Calculated properties

Q: What does PBE give for NaAgO (I4/mmm, #139) (under uniaxial strain of -2% in the [001] direction)?
A: The energy relative to the unstrained cell is 1.608 meV/atom and the uniaxial stress, positive in tension is -1.352 GPa.

Q: What does TPSS give for Hf<sub>3</sub>S<sub>2</sub>Se<sub>3</sub>Te (P3m1, #156) (biaxially strained by +2.4% in the (0001) plane)?
A: The density of states within about 0.2 eV of the Fermi level is 0.094 states/eV per atom.

Task: estimate the PET-OMat-S (machine-learned potential) result for Ni<sub>4</sub>AgZn<sub>5</sub> (P4/mmm, #123) (under uniaxial strain of -0.75% in the [110] direction).
Answer: volume 12.8 Å³ per atom

Task: estimate the PBEsol result for Ta2V3MoC6 (P3m1).
Answer: volume 9.8 Å³ per atom

Task: estimate the LDA result for GaAlP2 (Cm).
Answer: volume 19.9 Å³ per atom

Q: What does HSE06@PBE give for ordered Ba<sub>0.25</sub>Ca<sub>1.75</sub>ZnS<sub>3</sub> (Pm, #6) (constrained to the BaSr<sub>7</sub>Zn<sub>4</sub>S<sub>12</sub> lattice)?
A: The calculated band gap is 3.39 eV.

Task: estimate the r2SCAN result for cubic CsPbF3 (Pm-3m).
Answer: hole mass (harmonic mean over directions) 0.363 m_e

Q: What does GFN1-xTB (tight binding) give for Mo4SSe7 (Pm) (-0.75% biaxial strain in the (001) plane) (remark: doubtful: it relaxed to a cell whose proportions differ from the given one's by over 8%)?
A: The mean electron mass is 1.06 electron masses.

Task: estimate the MS2 result for ScGa<sub>2</sub>AlO<sub>6</sub> (R3, #146) (under biaxial strain of -2.25% in the (0001) plane, other dimensions fixed).
Answer: hole mass (harmonic mean over directions) 2.007 m_e

Task: estimate the vdW-DF2 result for Sn<sub>3</sub>Ge<sub>2</sub>C<sub>9</sub> (R3m, #160) (pressure: 0.5 GPa).
Answer: volume 13.6 Å³ per atom

Q: What does r2SCAN give for Zr<sub>4</sub>TiC<sub>2</sub>N<sub>3</sub> (I4/mmm, #139)?
A: The density of states within about 0.2 eV of the Fermi level is 0.297 states/eV per atom.

Task: estimate the MACE-MPA-0 (machine-learned potential) result for PbHg<sub>6</sub>Te<sub>7</sub> (R3m, #160).
Answer: energy of formation -0.19 eV per atom

Q: What does PBE give for LaLuAl<sub>2</sub>O<sub>6</sub> (P-3m1, #164)?
A: The volume is 12.7 Å³ per atom.

Task: estimate the HSE06@PBE result for RbLiBa2Cl6 (P4/mmm) (at 3 GPa).
Answer: calculated band gap 5.03 eV

Task: estimate the LDA result for a sheet of Bi<sub>2</sub>AsSb<sub>3</sub>Se<sub>4</sub>Te<sub>5</sub> (ε = +2.4% along the shortest lattice translation, zero transverse strain) (remark: doubtful).
Answer: electron affinity 4.86 eV

Task: estimate the PBEsol result for MgZnTe2 (P3m1).
Answer: calculated band gap 1.72 eV

Task: estimate the PBEsol result for ordered Sc<sub>0.5</sub>In<sub>0.5</sub>N (P4/mmm, #123).
Answer: energy of formation -0.90 eV per atom

Q: What does SevenNet-l3i5 (machine-learned potential) give for hafnium silicate (I-4m2, #119)?
A: The volume is 11.5 Å³ per atom.
Experiment gives HfSiO4 (I41/amd) a volume of 10.73 Å³/atom (diffraction).

Task: estimate the r2SCAN result for ZrRuSiN (R3m, #160).
Answer: energy of formation -0.53 eV per atom

Task: estimate the r2SCAN result for ordered In<sub>2.5</sub>Al<sub>0.5</sub>As<sub>2</sub>N (Pmm2, #25).
Answer: energy of formation -0.24 eV per atom

Task: estimate the GFN1-xTB (tight binding) result for GeSi<sub>3</sub>C<sub>3</sub>Sn (P3m1, #156) (uniaxial ε_[1-100] = +1%, ε<sub>⊥</sub> = 0).
Answer: calculated band gap 0.00 eV

Q: What does revPBE+D3(BJ) give for CsPbSnI<sub>5</sub> (Fmmm, #69) (under uniaxial strain of -0.5% in the [010] direction)?
A: The volume is 40.3 Å³ per atom.

Q: What does optB88-vdW give for ordered Sn<sub>0.125</sub>Ge<sub>0.875</sub>S<sub>0.125</sub>Se<sub>0.875</sub> (Pm, #6) (under uniaxial strain of +0.75% in the [001] direction) (remark: doubtful)?
A: The mean electron mass is 0.31 electron masses.

Q: What does PBE give for AlW<sub>6</sub> (Fmmm, #69)?
A: The volume is 16.0 Å³ per atom.

Q: What does LDA give for RbCuAlN2 (P-4m2) (-0.5% biaxial strain in the (001) plane)?
A: The density of states within about 0.2 eV of the Fermi level is 0.346 states/eV per atom, the spin polarisation near the Fermi level is 26.08 % and the largest spin moment on one atom is 0.325 μB.

Task: estimate the GLLB-SC result for 2H-molybdenum ditelluride (biaxially strained by -1.5% in the (0001) plane).
Answer: mean electron mass 0.44 electron masses

Task: estimate the PBE result for SrCu<sub>2</sub>O<sub>2</sub> (I4<sub>1</sub>/amd, #141) (biaxially strained by +1.6% in the (001) plane).
Answer: lowest optical phonon at the zone centre (negative if imaginary) 52.78 cm⁻¹, mean electronic relative permittivity 5.827 and long-wavelength refractive index (mean over directions) 2.414

Task: estimate the r2SCAN result for LiAgAu<sub>2</sub>Cl<sub>8</sub> (P-1, #2) (remark: doubtful: it includes the strain energy of another functional's geometry).
Answer: energy of formation -0.75 eV per atom

Q: What does r2SCAN give for ordered Sr<sub>0.5</sub>Ca<sub>0.5</sub>RuO<sub>3</sub> (I-42m, #121)?
A: The volume is 11.8 Å³ per atom.

Q: What does PBEsol give for CoCu (Pm-3m, #221)?
A: The net moment is 0.73 μB per atom.

Task: estimate the AM05 result for Ti<sub>4</sub>Co<sub>7</sub>Ge<sub>6</sub> (Im-3m, #229) (remark: doubtful: it includes the strain energy of another functional's geometry).
Answer: energy of formation -0.60 eV per atom

Task: estimate the PBEsol result for CuNiO2 (P4/mmm) (remark: doubtful).
Answer: density 7.239 g/cm³, mean distance to the nearest neighbour 2.067 Å, lattice constant a 2.926 Å, lattice constant c 4.134 Å and mean distance from the Cu site to its 6 nearest neighbours 2.068 Å